Calculated properties

We ran DFT (PBE) on WMoN2 [P63/mmc] (remark: without LO-TO splitting) and found that its highest Γ-point phonon frequency is 554 cm⁻¹.

We ran DFT (PBE) on rock-salt InN [Fm-3m] (remark: without LO-TO splitting) and found that its highest Γ-point phonon frequency is 248 cm⁻¹. Experiment gives InN (F-43m) a highest zone-centre phonon of 457 cm⁻¹ (film, Raman scattering).

We ran DFT (LDA) on tetragonal ordered In<sub>0.75</sub>Ga<sub>0.25</sub>Se [I-42m, no. 121] (+0.5% biaxial strain in the (001) plane) (remark: without LO-TO splitting) and found that its highest Γ-point phonon frequency is 255 cm⁻¹.

When Ni3SeO6 [R3] is calculated with SevenNet-0 (machine-learned potential) (remark: not the ground state; without LO-TO splitting), the highest Γ-point phonon frequency is 658 cm⁻¹.

We ran PET-MAD-S 1.6 (machine-learned potential) on Hg5S4Te [I-4m2] (remark: without LO-TO splitting) and found that its highest Γ-point phonon frequency is 248 cm⁻¹.

When tetragonal copper monoxide (CuO) [P4<sub>2</sub>/mmc, no. 131] (+1.5% shear strain between [110] and [001]) is calculated with MACE-MPA-0 (machine-learned potential) (remark: without LO-TO splitting), the highest Γ-point phonon frequency is 459 cm⁻¹. Measurements on unstrained CuO (monoclinic (tenorite), C2/c) find a highest zone-centre phonon of 625 cm⁻¹ (powder, 300 K, Raman spectroscopy).

When tetragonal ordered Sr<sub>0.5</sub>Ca<sub>0.5</sub>SnO<sub>3</sub> [I-42m, no. 121] is calculated with MACE-MPA-0 (machine-learned potential) (remark: without LO-TO splitting), the highest Γ-point phonon frequency is 726 cm⁻¹.

We ran DFT (PBEsol) on a two-dimensional crystal of bismuth thiobromide (BiSBr) (-1.5% biaxial strain in its plane) (remark: without LO-TO splitting) and found that its highest Γ-point phonon frequency is 246 cm⁻¹.

We ran DFT (PBEsol) on cubic lanthanum aluminium oxide [Pm-3m, no. 221] (remark: without LO-TO splitting) and found that its highest Γ-point phonon frequency is 693 cm⁻¹.

When orthorhombic intermetallic PtPd<sub>5</sub> [Pmmm, no. 47] is calculated with PET-OMat-S (machine-learned potential) (remark: without LO-TO splitting), the highest Γ-point phonon frequency is 205 cm⁻¹.

We ran DFT (PBE) on antifluorite Li2Se [Fm-3m] (remark: without LO-TO splitting) and found that its highest Γ-point phonon frequency is 336 cm⁻¹.

When orthorhombic zirconium tin oxide (Zr<sub>3</sub>SnO<sub>8</sub>) [Immm, no. 71] is calculated with DFT (PBEsol) (remark: without LO-TO splitting), the highest Γ-point phonon frequency is 758 cm⁻¹.